Simulation summary

Within rev-vdW-DF2, a 2D form of r-BN (number of layers: 2) (remark: doubtful) is found to have a conduction band minimum below the vacuum level of 1.71 eV. As measured, BN (cubic, F-43m) has an electron affinity of -0.3 eV.
A 2D form of alpha-GeS (thickness 1 layer) was studied in rVV10, where its conduction band minimum below the vacuum level equals 3.37 eV. In experiments on GeS (Pnma), the electron affinity is 4.11 eV (photoemission ionisation energy minus band gap).
The (100) surface of ordered Zr0.5Ti0.5O2 in I-4m2, no. 119 (3.9-Å-thick slab) was studied in HSEsol, where its conduction band minimum below the vacuum level equals 3.05 eV.
Within PBEsol, the (100) surface of GaNbO4 in C2/m (17.9 Å film) is found to have a conduction band minimum below the vacuum level of 4.37 eV.
The (110) surface of InN in F-43m, no. 216 (7.1-Å-thick slab) was studied in PBEsol, where its conduction band minimum below the vacuum level equals 4.69 eV. As measured, InN (P63mc) has an electron affinity of 5.8 eV.
The (11-20) surface of As3Ga2In in P3m1, no. 156 (6.3-Å-thick slab) was studied in PBE, where its conduction band minimum below the vacuum level equals 4.55 eV.
The (100) surface of ordered Sn0.5Si0.5O2 in P-42_1m, no. 113 (8.9-Å-thick slab) was studied in PBEsol+D3(BJ), where its conduction band minimum below the vacuum level equals 5.46 eV.
Within HSEsol, Ta substituting for Mo in a sheet of MoSSe (1 in 12) (remark: doubtful) is found to have a conduction band minimum below the vacuum level of 5.37 eV.